* Sr2RuAlO6 (space group Fm-3m), +1.5% biaxial strain in the (001) plane, other dimensions held: PBEsol (remark: not the ground state; without LO-TO splitting) highest Γ-point phonon frequency 773 1/cm
* CBrN (space group Pmmn), at 4 GPa: r2SCAN+D3(BJ) (remark: without LO-TO splitting) highest Γ-point phonon frequency 2257 1/cm [experiment: CBrN (Pmmn) at ambient pressure: highest zone-centre phonon = 2190 cm⁻¹ (polycrystal, 78 K, Raman)]
* SrMg2SbBi (space group P3m1): PBEsol (remark: without LO-TO splitting) highest Γ-point phonon frequency 233 1/cm
* ordered Ba0.5Sr0.5Cu (space group P4/mmm): PET-MAD-S 1.6 (machine-learned potential) (remark: without LO-TO splitting) highest Γ-point phonon frequency 125 1/cm
* Cd2Pb3S2Te3 (space group R3m): r²SCAN (remark: without LO-TO splitting) highest Γ-point phonon frequency 256 1/cm
* Pt2NiRu5 (space group I4/mmm), on the lattice of Co2NiRu5: PBEsol (remark: without LO-TO splitting) highest Γ-point phonon frequency 284 1/cm
* HfPt2Se5Te (space group P3m1): r2SCAN+D3(BJ) (remark: without LO-TO splitting) highest Γ-point phonon frequency 231 1/cm
* VPt3Zn2 (space group P4/mmm): HSE06 (remark: without LO-TO splitting) highest Γ-point phonon frequency 283 1/cm
* Ni5Sb (space group Cmmm): r²SCAN (remark: without LO-TO splitting) highest Γ-point phonon frequency 268 1/cm
* zincblende GaAs (space group F-43m), +3.6% uniaxial strain along [111]: PBEsol (remark: without LO-TO splitting) highest Γ-point phonon frequency 260 1/cm [experiment: unstrained GaAs (F-43m): highest zone-centre phonon = 269 cm⁻¹ (far-infrared ellipsometry)]
* YLaInSn (space group F-43m): r²SCAN (remark: without LO-TO splitting) highest Γ-point phonon frequency 117 1/cm
* SrPb5Se6 (space group C2/m): HSE06 (remark: without LO-TO splitting) highest Γ-point phonon frequency 145 1/cm